Formula  Space group  System  experiment  Theory  Result
In3 Pd2  P-3m1, trigonal  -  -  DFT-r2SCAN  volume 20 Å³ per atom
Bi4 Ce3 Pd3  I-43d, cubic  -  -  BLYP  volume 28 Å³ per atom
rock-salt HfC  Fm-3m  -  formation enthalpy -208 kJ/mol (NaCl-type)  DFT-PBEsol  enthalpy of formation -1.0 eV atom⁻¹
Cs1 Sb1 Se2  P2$_1$/c, monoclinic  -  -  vdW-DF3-opt2  lattice parameter along the a axis 7.542 Å; length of lattice vector b 10.132 Å; lattice parameter c 7.492 Å; β 102.56 °
B1 Bi3 O9 Te1  P6$_3$, hexagonal  -  a = 8.751, c = 5.898 Å (293 K, diffraction)  LAK  lattice parameter along the a axis 8.881 Å; lattice parameter c 5.950 Å
delafossite LaCuO$_2$  R-3m, rhombohedral  -  -  r²SCAN+D3  enthalpy of formation -2.5 eV atom⁻¹
hexagonal Mn3Ge  P63/mmc  -  a = 5.347 Å (D0_19, composition Mn3.4Ge)  DFT-r2SCAN  lattice parameter along the a axis 5.350 Å; lattice parameter c 4.410 Å
Br5 Pb2 Rb1  I4/mcm, tetragonal  on the r2SCAN+rVV10 structure  optical gap 3.36 eV (tetragonal (NH4)Pb2Br5 type, powder, 300 K, diffuse reflectance UV-Vis)  r²SCANh  theoretical direct band gap 4.07 eV